Simulation summary

compound & space group & case & experiment & method & remark & result \\
\hline
LaScNb₂O₈ & I4̄, #82 & - & - & MACE-MPA-0 (machine-learned potential) & - & formation energy -3.16 eV atom⁻¹ \\
YSc₃AlN₅ & Cm, #8 & neutral Sc vacancy (V_{Sc}) (site 1 of 3), vs. pure elements, 50 atoms/cell & - & MACE-MPA-0 (machine-learned potential) & - & energy of formation 6.86 eV \\
NbC & I4/mmm, #139 & +0.75% biaxial strain in the (001) plane & - & DFT (LDA) & - & DOS near EF (about ±0.4 eV) 0.379 states/eV per atom \\
GeP & - & Si at the P position (Si_{P}) (site 1 of 3) in a sheet, sublattice concentration 1/18 & - & MACE-MPA-0+D3(BJ) (machine-learned potential) & - & ΔE_sub 0.64 eV \\
Si2GeSn & R3m & (11-20) surface, 8.2 Å film, hydrogen-capped & - & DFT (LDA) & - & electron affinity 3.53 eV \\
BaNa₂S₂ & P3̄m1, #164 & (112̄0) surface plane, d_slab = 13.6 Å & - & HSE06@PBE & - & IP 5.11 eV \\
In₃PSb₂ & P3m1, #156 & Hg at the In position (Hg_{In}) (next to 4 Sb), sublattice concentration 1/12 & - & DFT (r2SCAN) & - & ΔE_sub 0.91 eV \\
PdNiZn₂ & Pmmm, #47 & (110) surface plane, d_slab = 4.3 Å & - & DFT (r2SCAN) & - & DOS near EF (about ±0.2 eV) 0.439 states/eV per atom \\
Ga2AlAs3 & P3m1 & (11-20) surface, 4.0 Å film & - & DFT (LDA) & - & electron affinity 3.79 eV \\
IrPdGe & P4/nmm, #129 & (100) surface plane, d_slab = 5.8 Å & - & DFT (r2SCAN) & - & theoretical bandgap energy 0.00 eV \\
In₂AsBi & - & Se at the As position (Se_{As}) in a sheet, 11.1% Se-doped & - & DFT (r2SCAN) & doubtful & work function 4.26 eV \\
ordered In₀.₅Ga₀.₅P₀.₂₅As₀.₅Sb₀.₂₅ & Pmm2, #25 & - & - & DFT (PBEsol) & - & Γ-point frequency of the computational cell's topmost phonon branch 315.0 cm^-1; excess enthalpy over a mechanical mixture of Pmm2 In₄PAs₂Sb and Pmm2 Ga₄PAs₂Sb 23.06 meV per atom \\
WP & P6̄m2, #187 & - & - & DFT (PBE) & - & DOS near EF (about ±0.4 eV) 0.370 states/eV per atom \\
ordered AlAs₀.₇₅P₀.₂₅ & P4̄3m, #215 & - & - & PET-OMat-S (machine-learned potential) & - & atomic volume 22.8 Å^3/atom \\
ordered Ge₀.₉Si₀.₁ & Cm, #8 & neutral Ge vacancy (V_{Ge}) (site 7 of 9), supercell of 30 atoms, under silicon-rich conditions & - & PET-MAD-S 1.6 (machine-learned potential) & - & energy of formation 2.73 eV \\
MnS & Fm-3m & - & MnS (F-43m): volume = 21.95 Å³/atom (diffraction) & DFT (LDA) & - & atomic volume 13.6 Å^3/atom \\
Sc₃TiN₄ & Pm3̄m, #221 & - & - & DFT (PBE) & doubtful & DOS near EF (about ±0.4 eV) 0.171 states/eV per atom \\
B2 MgLu & Pm-3m & neutral Mg vacancy, 32-atom cell, Mg-rich & - & DFT (LDA) & - & energy of formation 1.61 eV \\
Si5C & I-4m2 & (100) surface, 3.6 Å film, hydrogen-capped & - & DFT (PBEsol) & - & slab thickness between the outermost non-H nuclei 2.789 angstrom; minimum pair distance r_min (H atoms omitted) 1.902 angstrom \\
Li₂FeCl₄ & Cmmm, #65 & neutral Li vacancy (V_{Li}), 28-atom supercell & - & DFT (PBE) & doubtful & DOS near EF (about ±0.4 eV) 0.330 states/eV per atom; spin polarisation near the Fermi level -99.93 % \\
Hf₂Ta₃C₅ & C2/m, #12 & - & - & optB86b-vdW & - & DOS near EF (about ±0.4 eV) 0.272 states/eV per atom \\
ordered Zr₀.₂₅Ti₀.₇₅O₂ & Pm, #6 & neutral O vacancy (V_{O}) (site 8 of 8), vs. pure elements, 24 atoms/cell & - & MACE-MPA-0 (machine-learned potential) & doubtful & energy of formation 5.30 eV \\
BaSrH₃NO₆ & P6̄, #174 & - & - & MACE-MPA-0 (machine-learned potential) & - & formation energy -1.72 eV atom⁻¹ \\
CaNiZnP₂ & I4̄m2, #119 & (100) surface plane, d_slab = 5.8 Å & - & DFT (PBE) & - & DOS near EF (about ±0.2 eV) 0.453 states/eV per atom \\